## Gd12Al12O35 in P1
DFT (r2SCAN) results
volume: 10.5 Å³ per atom

## CdNiFe₁₅Ge₇O₃₂ in Cm
r²SCAN+U results
volume: 10.8 Å³ per atom

## L12 CoNi₃
DFT (r2SCAN) results
volume: 10.7 Å³ per atom

## PdCrO₂ delafossite
DFT (r2SCAN) results
volume: 11.2 Å³ per atom

## Mn2FeGe3 in Cmmm
DFT (r2SCAN) results
volume: 14.9 Å³ per atom

## LaIr5 in Imma
DFT (r2SCAN) results
volume: 17.8 Å³ per atom
experiment: LaIr5 (P6/mmm): volume = 17.63 Å³/atom (diffraction)

## RaAcS₂ in R3̄m
DFT-PBEsol results
volume: 30.4 Å³ per atom

## BaNb₂CO₃ in I4/mmm
DFT (r2SCAN) results
volume: 14.1 Å³ per atom

## Nb₄CuGe₃ in I4/mcm
DFT (r2SCAN) results
volume: 15.9 Å³ per atom

## Ti₄ON in I4₁md
r²SCAN+rVV10 results
volume: 12.2 Å³ per atom

## BaNi₅Ga₃ in P4/mmm
DFT (r2SCAN) results
volume: 15.8 Å³ per atom

## NaSrLaWReO8(AsO4) in I-4
hybrid DFT (HSE06) results
volume: 14.0 Å³ per atom

## HgAl₂SnS₆ in P4̄
r²SCAN+rVV10 results
volume: 23.4 Å³ per atom

## chalcopyrite ZnGeP₂
r²SCAN+rVV10 results
volume: 19.7 Å³ per atom
experiment: volume = 20.05 Å³/atom (diffraction)

## Fe₂CoPd₂ in I4/mmm
DFT (r2SCAN) results
volume: 13.2 Å³ per atom

## Li4HgCdSn2S8 in P-42m
r²SCAN+rVV10 results
volume: 22.4 Å³ per atom

## Cd2AuAlS4 in I-42m
DFT (r2SCAN) results
volume: 23.0 Å³ per atom

## ordered Rb₀.₅K₀.₅HgF₃ in Pmc2₁
r²SCAN+rVV10 results
volume: 17.4 Å³ per atom

## Sr₂C₃ in I4̄3d
DFT (r2SCAN) results
volume: 18.2 Å³ per atom

## CsPd₄S₂ in Cmmm
DFT (r2SCAN) results
volume: 20.8 Å³ per atom

## Gd2W4O15 in P21/c
DFT (r2SCAN) results
volume: 16.3 Å³ per atom

## RbYS₂ in R3̄m
r²SCAN+rVV10 results
volume: 27.0 Å³ per atom
experiment: volume = 26.95 Å³/atom (302 K, diffraction)

## Cs3AlO3 in C2/m
DFT (r2SCAN) results
volume: 22.8 Å³ per atom

## Ta₂Co₅Rh in P4/mmm
DFT (r2SCAN) results
volume: 12.4 Å³ per atom